Calculated properties

Task: estimate the HSE06 result for Ag₂SnTe₂Se (Cmc2₁, No. 36).
Answer: theoretical band gap E_g 0.53 eV

Task: estimate the HSE06 result for Y₇Cu₂Te₂ (Imm2, No. 44).
Answer: theoretical band gap E_g 0.00 eV

Task: estimate the DD-r2SCANH with spin-orbit coupling result for Na₂CdTe₂ (Ibam, No. 72).
Answer: theoretical band gap E_g 2.63 eV

Q: What does HSE06 give for Sr₂SnS₄ (Ama2, No. 40)?
A: The theoretical band gap E_g is 3.61 eV.

Q: What does HSE06 give for In₂TeSe₂ (I4₁md, No. 109)?
A: The theoretical band gap E_g is 2.19 eV.

Q: What does an optimally tuned hybrid give for magnesium oxide (Fm3̄m, No. 225)?
A: The theoretical band gap E_g is 8.12 eV.
In experiments on it, the band gap is 7.8 eV (rock-salt, approximate).

Task: estimate the r2SCAN+U result for Ca8Cr7AsF40 (P-1).
Answer: theoretical band gap E_g 3.29 eV

Q: What does DD-r2SCANH with spin-orbit coupling give for strontium bismuth niobate (Cmc2₁, No. 36)?
A: The theoretical band gap E_g is 4.19 eV.
Experiment gives SrBi2Nb2O9 (Cmc21) a band gap of 3.43 eV (orthorhombic).

Q: What does r2SCAN+rVV10 give for NiInSb (F-43m)?
A: The theoretical band gap E_g is 0.00 eV.

Task: estimate the GW (G₀W₀@r2SCAN) result for orthorhombic germanium monosulfide (Pnma, No. 62) (start: r²SCAN).
Answer: theoretical band gap E_g 1.66 eV
In the lab, GeS (Pnma) shows a band gap of 1.59 eV (single crystal, room-temperature absorption).

Task: estimate the DD-r2SCANH with spin-orbit coupling result for CuInSnS4 (Imma).
Answer: theoretical band gap E_g 1.32 eV
When CuInSnS4 (alloy, Fd-3m) is measured, the band gap is 1.58 eV (80 K, photoluminescence).

Task: estimate the r2SCAN+U result for MgMnSi₂O₆ (C2/c, No. 15).
Answer: theoretical band gap E_g 3.53 eV

Q: What does r2SCAN give for Nb₅W₂ (I4/mmm, No. 139)?
A: The theoretical band gap E_g is 0.00 eV.

Task: estimate the r2SCAN+rVV10 result for CuAlSnS₄ (Imma, No. 74).
Answer: theoretical band gap E_g 0.87 eV

Task: estimate the HSE06 result for Li₂SrSnS₄ (I4̄2m, No. 121).
Answer: theoretical band gap E_g 3.64 eV
Experiment gives it a band gap of 3.1 eV (tetragonal).

Q: What does r2SCAN give for HfZr₄C₅ (R3̄m, No. 166)?
A: The theoretical band gap E_g is 0.00 eV.

Task: estimate the HSE06 result for In₂VO₅ (Pnma, No. 62).
Answer: theoretical band gap E_g 2.13 eV

Q: What does r2SCAN give for Zr₂TaB₆ (P6/mmm, No. 191)?
A: The theoretical band gap E_g is 0.00 eV.

Q: What does DD-r2SCANH with spin-orbit coupling give for Ba2La3Si3O12F (P63/m)?
A: The theoretical band gap E_g is 8.21 eV.

Q: What does HSE06 give for terbium aluminum borate (R32, No. 155) (remark: 4f levels left out)?
A: The theoretical band gap E_g is 7.43 eV.

Q: What does HSE06 give for diaspore (aluminium oxyhydroxide) (Pnma, No. 62)?
A: The theoretical band gap E_g is 7.74 eV.

Task: estimate the r2SCANh result for In3AsSe3 (R3m).
Answer: theoretical band gap E_g 1.48 eV

Q: What does r2SCAN+rVV10 give for La₄Sb₃O₄ (Amm2, No. 38)?
A: The theoretical band gap E_g is 0.00 eV.

Q: What does optB86b-vdW give for Zr₂TaTe₆ (C2/m, No. 12)?
A: The theoretical band gap E_g is 0.00 eV.